DFT-PBE gives LiH in Fm-3m (+1% biaxial strain in the (001) plane) a calculated lowest direct band-gap energy E_dir of 2.960 eV.

DFT-PBEsol predicts that WSeTe in P63mc (+1.5% biaxial strain in the (0001) plane, other dimensions held) has a calculated lowest direct band-gap energy E_dir of 1.223 eV.

DFT-PBEsol gives a free-standing 2D crystal of GeBi₂Se₂Te₂ a calculated lowest direct band-gap energy E_dir of 0.831 eV.

DFT-HSE06 gives InAlP2 in P-4m2 a calculated lowest direct band-gap energy E_dir of 2.409 eV. Measurements on Al0.5In0.5P (alloy, F-43m) find a smallest direct gap of 2.69 eV (film, 5 K).

GW (G0W0@PBEsol) predicts that zinc-blende gallium phosphide in F4̄3m, no. 216 has a calculated lowest direct band-gap energy E_dir of 2.400 eV. Experimentally, it has a smallest direct gap of 2.78 eV (zincblende, 300 K, at zone centre).

PW91 gives cubic BaF2 in Fm-3m (-3% biaxial strain in the (110) plane, other dimensions held) a calculated lowest direct band-gap energy E_dir of 7.065 eV. In the lab, unstrained BaF2 (fluorite, Fm-3m) shows a smallest direct gap of 11.0 eV (single crystal, Γ15-Γ1 interband transition, above exciton peak, reflection spectra).

GLLB-SC predicts that erniggliite (Tl₂As₂SnS₆) has a calculated lowest direct band-gap energy E_dir of 2.077 eV. In the lab, it shows a band gap of 1.68 eV (powder, diffuse reflectance).

HSEsol predicts that CaZnO₂ in R3̄m, no. 166 (P = 12 GPa) has a calculated lowest direct band-gap energy E_dir of 5.348 eV.

GFN1-xTB (tight binding) predicts that SnSi6C7 in R3m (+3% uniaxial strain along [11-20], other dimensions held) has a calculated lowest direct band-gap energy E_dir of 2.651 eV.

HSE06@PBE predicts that GeSi₂N₄ in Pm, no. 6 ((010)-plane biaxial strain: -1.5%) has a calculated lowest direct band-gap energy E_dir of 5.307 eV.

HSE06@PBE gives a sheet of CdBiO2Cl a calculated lowest direct band-gap energy E_dir of 4.418 eV.

DFT-PBEsol gives a free-standing 2D crystal of As₄S₃Te₃ (remark: doubtful: the gap is so narrow that the bands may be crossed or inverted) a calculated lowest direct band-gap energy E_dir of 0.500 eV.

PBE+D3(BJ) gives Na₃Cu₅O₄ in Cm, no. 8 (constrained to the In₃Cu₅O₄ lattice) a calculated lowest direct band-gap energy E_dir of 0.527 eV.

HSE03 predicts that ZnInAlO₄ in Imma, no. 74 (uniaxially strained by -1.5% along [010]) has a calculated lowest direct band-gap energy E_dir of 3.688 eV.

DFT-PBE gives 6H-silicon carbide in P6₃mc, no. 186 ((0001)-plane biaxial strain: +2%) a calculated lowest direct band-gap energy E_dir of 3.130 eV. Experimentally, unstrained SiC (cubic, F-43m) has a smallest direct gap of 6.0 eV (300 K).

B3PW91 gives 4H-zinc sulfide (initial space group P63mc) a calculated lowest direct band-gap energy E_dir of 3.395 eV. In experiments on ZnS (P63mc), the band gap is 3.85 eV (4H).

DFT-PBE gives beta-quartz silica ((101̄0)-plane biaxial strain: -2%) a calculated lowest direct band-gap energy E_dir of 5.897 eV. As measured, unstrained SiO2 (P42/mnm) has an optical gap of 8.75 eV (single crystal, 290 K, optical absorption threshold).

HSE06@PBE gives AlBAs₂ in I2₁2₁2₁, no. 24 (uniaxially strained by -2% along [001]) a calculated lowest direct band-gap energy E_dir of 1.328 eV.

HSE06@PBE predicts that AgHgAsS3 in Cc (+1% biaxial strain in the (001) plane, other dimensions held) has a calculated lowest direct band-gap energy E_dir of 2.223 eV. Experimentally, unstrained AgHgAsS3 (Cc) has an optical gap of 1.9 eV (at an unstated temperature).

DFT-HSE06 predicts that TiSn₃S₄Se₄ in Cm, no. 8 (uniaxially strained by -3% along [100]) has a calculated lowest direct band-gap energy E_dir of 0.715 eV.

PBE+D3(BJ) predicts that rutile GeO2 in P42/mnm has a calculated lowest direct band-gap energy E_dir of 1.814 eV. In experiments on it, the band gap is 4.68 eV (rutile).

PBE+D3 gives CuAu-ordered Ga₂PAs ((001)-plane biaxial strain: +1.6%) a calculated lowest direct band-gap energy E_dir of 0.657 eV. Experiment gives GaP0.5As0.5 (alloy, F-43m) a smallest direct gap of 2.04 eV (polycrystal, 1e+17 carriers per cm³, 300 K, electroreflectance).

GW (G0W0@PBEsol) predicts that rhombohedral potassium niobate in R3m, no. 160 ((0001)-plane biaxial strain: +2%) has a calculated lowest direct band-gap energy E_dir of 5.338 eV.

HSE06@PBE gives a free-standing 2D crystal of ZrSnS₄ (uniaxial ΔL/L0 = +3% along the in-plane direction orthogonal to a shortest lattice vector) a calculated lowest direct band-gap energy E_dir of 1.805 eV.